Simulation summary

## LaCuOTe [#129]
GGA-PBEsol results
volume: 20 Å³/atom

## Na6ZnSe3S [#186]
GGA-PBEsol results
volume: 23 Å³/atom

## VNiSi [#216]
GGA-PBE results
volume: 14 Å³/atom

## Nb3Au [#225]
GGA-PBE results
volume: 18 Å³/atom
experiment: Nb3Au (Pm-3n): volume 17.66 Å³/atom (diffraction)

## NaCl-type LaN
GGA-PBE results
volume: 19 Å³/atom
experiment: volume 18.62 Å³/atom (diffraction)

## Sr2HfTiO6 [#87]
SevenNet-0+D3(BJ) (machine-learned potential) results
volume: 13 Å³/atom

## Si2CN4 [#41]
PET-MAD-S 1.6+D3(BJ) (machine-learned potential) results
volume: 13 Å³/atom

## Sn4Si3GeO16 [#71]
MACE-MPA-0 (machine-learned potential) results
volume: 10 Å³/atom

## CsRbCd2Br6 [#225]
r²SCAN results
volume: 34 Å³/atom

## InAl3As4 [Cm]
PET-OMAD-S (machine-learned potential) results
volume: 24 Å³/atom

## Rb4F2BrCl [#83]
GGA-PBE results
volume: 31 Å³/atom

## TiTaO4 [#123]
GGA-PBEsol results
volume: 10 Å³/atom

## Mg3P2 [#164]
MACE-MPA-0 (machine-learned potential) results
volume: 20 Å³/atom
experiment: Mg3P2 (Pn-3m): volume 20.75 Å³/atom (diffraction)

## SrHfBi6 [#123]
PET-OMat-S (machine-learned potential) results
volume: 31 Å³/atom

## Sn2SSe3 [#11]
PET-OMAD-S+D3(BJ) (machine-learned potential) results
remark: doubtful: it relaxed to a cell whose proportions differ from the given one's by over 8%
volume: 23 Å³/atom

## MgZrO3 [#161]
PET-OMat-S (machine-learned potential) results
volume: 12 Å³/atom

## TaAsO5 [P4/nmm]
SevenNet-0 (machine-learned potential) results
volume: 13 Å³/atom

## Y3Ag3Pb2Si [P-62m]
PET-MAD-S 1.6 (machine-learned potential) results
volume: 23 Å³/atom

## Al2GaP2As [#44]
GGA-PBEsol results
volume: 21 Å³/atom

## Ca2Pb3SnSb2 [P-4m2]
PET-OMat-S (machine-learned potential) results
volume: 29 Å³/atom

## D023 HfAl3
r²SCAN results
volume: 17 Å³/atom

## NiCu [P4/nmm]
MACE-MPA-0 (machine-learned potential) results
volume: 11 Å³/atom

## In2AlN3 [Imm2]
GGA-PBEsol results
volume: 14 Å³/atom

## Si
GGA-PBE results
volume: 20 Å³/atom
experiment: volume 20.02 Å³/atom (300 K, diffraction)